tetragonal Li2CdSnS4 in I-42m, #121, +3% biaxial strain in the (001) plane
functional: RS-DDH
computed lowest direct band-gap energy E_dir: 3.156 eV
measured: unstrained Li2CdSnS4 (Pmn21): optical gap = 3.26 eV (diffuse-reflectance spectroscopy)

tetragonal Mg5S2Te3 in I-4m2, #119
functional: SCAN+rVV10
computed lowest direct band-gap energy E_dir: 2.872 eV

orthorhombic Na4Au2PAs in Amm2, #38
functional: HSE06
computed lowest direct band-gap energy E_dir: 0.800 eV

orthorhombic In2STe2 in Imm2, #44
functional: HSE06
computed lowest direct band-gap energy E_dir: 1.900 eV

trigonal Sc3GaAl2N6 in P3m1, #156
functional: HSE06
computed lowest direct band-gap energy E_dir: 4.327 eV

tetragonal CaSr3S4 in P4/mmm, #123
functional: GLLB-SC
computed lowest direct band-gap energy E_dir: 4.927 eV

hexagonal SrHSI in P6_3mc, #186
functional: PBEsol
computed lowest direct band-gap energy E_dir: 3.727 eV

Ba2HgO2Br2 in C2/m, +2.4% uniaxial strain along [001], other dimensions held
functional: MN15-L
computed lowest direct band-gap energy E_dir: 4.378 eV

Pb6CdSe7 in I4/mmm, -0.5% biaxial strain in the (110) plane
functional: AM05
computed lowest direct band-gap energy E_dir: 0.567 eV

tetragonal BeTe in P4_2/mnm, #136, at 1 GPa
functional: vdW-DF2
computed lowest direct band-gap energy E_dir: 2.393 eV
measured: BeTe (zinc blende, F-43m) at ambient pressure: smallest direct gap = 4.1 eV (300 K, optical reflection)

orthorhombic Cu2GaAlO4 in Pmma, #51
functional: r2SCAN
computed lowest direct band-gap energy E_dir: 1.811 eV

BaSrSe2O6 in R-3
functional: HSE06
computed lowest direct band-gap energy E_dir: 5.980 eV
directionally averaged hole effective mass (harmonic mean): 2.140 m₀
polycrystalline shear modulus in the Voigt-Reuss-Hill approximation: 19.16 GPa
Young's modulus (Voigt–Reuss–Hill average): 50.50 GPa
C11: 96.21 GPa
C12: 42.32 GPa

rhombohedral MgHg3SeTe3 in R3m, #160, -1.6% biaxial strain in the (0001) plane
functional: HSE06
computed lowest direct band-gap energy E_dir: 0.175 eV
energy difference ΔE with respect to the unstrained lattice: 4.144 meV atom⁻¹
⟨σ∥⟩ (tension positive): -1.251 GPa

tetragonal CsBaP in P4/nmm, #129
functional: r2SCAN0
computed lowest direct band-gap energy E_dir: 2.326 eV

InAl3BN5 in R3m
functional: HSE06
computed lowest direct band-gap energy E_dir: 2.416 eV
directionally averaged hole effective mass (harmonic mean): 0.736 m₀

trigonal SiSe2 in P3_221, #154
functional: HSE06
computed lowest direct band-gap energy E_dir: 2.717 eV

hexagonal ZrSiC2 in P6_3mc, #186
functional: TPSS
computed lowest direct band-gap energy E_dir: 0.685 eV

orthorhombic SiSSe in Ima2, #46, at 4 GPa
functional: GW (G₀W₀@HSE06)
computed lowest direct band-gap energy E_dir: 4.130 eV

rhombohedral Zn2STe in R3m, #160
functional: HSE06
computed lowest direct band-gap energy E_dir: 1.235 eV

tetragonal Ca3BN3 in P4/mmm, #123
functional: rSCAN
computed lowest direct band-gap energy E_dir: 0.829 eV

cubic SiF4 in I-43m, #217
functional: PBE0-1/3
computed lowest direct band-gap energy E_dir: 12.66 eV

3R-MoTe2, +1.5% biaxial strain in the (0001) plane
functional: HSE06
computed lowest direct band-gap energy E_dir: 1.334 eV
measured: unstrained MoTe2 (P63/mmc): smallest direct gap = 1.03 eV (room-temperature photoluminescence)

MoSiGe in P3212, at 3 GPa
functional: HISS
computed lowest direct band-gap energy E_dir: 1.195 eV

monoclinic KAlSe2 in C2, #5
functional: DSH
computed lowest direct band-gap energy E_dir: 5.070 eV

Mg3PBrI2 in Pm
functional: HSE06
computed lowest direct band-gap energy E_dir: 3.081 eV

hexagonal SnCdSe2 in P6_3mc, #186, on the lattice of SnZnSe2
functional: vdW-DF2
computed lowest direct band-gap energy E_dir: 0.175 eV

trigonal Rb2LiIrBr6 in P-3m1, #164, +2.4% biaxial strain in the (11-20) plane
functional: HSE06
computed lowest direct band-gap energy E_dir: 3.246 eV

monoclinic SrPbCdO2Cl2 in Cm, #8
functional: HSE06
computed lowest direct band-gap energy E_dir: 3.993 eV

delafossite CuInO2, -0.5% uniaxial strain along [0001]
functional: r2SCAN-L
computed lowest direct band-gap energy E_dir: 0.972 eV

tetragonal Ga2SiTe in I-42d, #122, +2% uniaxial strain along [001], other dimensions held
functional: LDA
computed lowest direct band-gap energy E_dir: 0.619 eV

hexagonal diamond Si in P63/mmc, +2% biaxial strain in the (11-20) plane
functional: QSGW
computed lowest direct band-gap energy E_dir: 1.720 eV
measured: unstrained Si (phase not stated): smallest direct gap = 3.4 eV (4.2 K, at Γ point)

monoclinic Al4Se3S3 in Cm, #8
functional: revPBE0
computed lowest direct band-gap energy E_dir: 3.225 eV